How well do first-principles methods describe KTP-type KGeO(PO4)?

Volume. Calculations give 12.52 Å³/atom with r²SCAN and 12.26 Å³/atom with HSEsol. In the lab it is 12.42 Å³/atom (diffraction).